Relaxed structures from a DFT study of interstitial Cr in Si3N4 (P31c)

They can include metastable forms and reference structures, such as a clean host or a free molecule. Learned potentials proposed many of the starting structures, and made any amorphous part.

A periodic cell (CrN48Si36, atomic moments summing to 3.6 μB), relaxed in DD-RSH-CAM with forces of up to 0.11 eV/Å left:
85
Lattice="3.8763 -6.7139 5.6197 -7.7525 0 5.6197 -3.8763 -6.7139 -5.6197" pbc="T T T"
N -3.879 -6.732 -3.97
N -2.732 -8.912 -2.568
N -6.309 -6.685 -2.602
N -2.603 -4.617 -2.594
N -1.677 -11.131 -1.259
N -5.044 -9.339 -1.254
N -8.814 -6.434 -1.307
N -1.154 -2.626 -1.265
N -3.806 -6.728 -1.187
N -0.967 -6.379 -1.246
Si -5.44 -6.196 -1.182
Si -2.511 -5.603 -1.163
N -5.588 -4.434 -1.237
Si -3.566 -8.443 -1.14
Si -1.342 -10.003 0.015
Si -6.207 -9.539 0.026
Si -0.198 -7.268 0.016
Si -5.179 -3.28 0.017
Si -2.287 -2.897 0.019
Si -7.941 -7.103 0.128
N -2.609 -8.84 0.233
N -6.146 -6.92 0.168
N -2.673 -4.58 0.213
Cr -7.688 -4.573 0.273
N -1.142 -10.826 1.55
N -0.997 -7.044 1.548
N -1.68 -2.327 1.546
Si 0.329 -11.755 1.648
N -5.527 -9.053 1.574
N -5.012 -4.1 1.553
Si -1.627 -0.592 1.64
Si -10.345 -7.894 1.683
Si -2.523 -7.856 1.657
Si -5.431 -7.329 1.654
N -8.819 -7.151 1.673
N -3.817 -6.725 1.675
Si -3.531 -5.026 1.654
N -3.867 -11.215 2.529
N -7.738 -4.474 2.502
N -0.003 -4.5 2.527
Si -4.092 -12.904 2.822
Si -2.299 -10.567 2.821
Si -5.215 -10.183 2.824
Si -7.956 -6.198 2.807
Si -0.218 -6.175 2.827
Si 1.565 -3.856 2.829
Si -6.146 -3.822 2.846
Si -9.103 -3.435 2.836
Si -1.331 -3.442 2.837
N -6.511 -11.313 3.025
N -2.655 -8.877 3.038
N -6.285 -6.665 3.008
N 1.433 -6.686 3.027
N -2.605 -4.608 3.032
N -6.553 -2.146 3.032
Si -6.449 -12.325 4.426
N -4.997 -9.378 4.381
N -1.028 -6.42 4.355
N -5.542 -4.388 4.368
Si -3.535 -8.409 4.455
N -3.858 -6.715 4.469
Si -5.487 -6.126 4.456
Si 2.249 -6.148 4.459
Si -2.55 -5.575 4.467
Si -7.43 -1.71 4.471
N -7.749 -8.959 5.329
N 0.022 -8.96 5.318
N -3.893 -2.16 5.395
Si -6.191 -9.6 5.635
Si -0.215 -7.276 5.622
Si -5.205 -3.236 5.653
N -6.537 -11.304 5.833
N -2.6 -8.835 5.844
N -6.3 -6.77 5.83
N 1.428 -6.764 5.833
N -2.7 -4.541 5.831
N -6.532 -2.136 5.859
N -5.557 -9.033 7.167
N -1.012 -7.034 7.15
N -5.049 -4.107 7.168
Si -2.544 -7.834 7.278
Si -5.489 -7.292 7.269
N -3.86 -6.714 7.272
Si -3.568 -5.001 7.258
N -3.883 -6.728 10.081
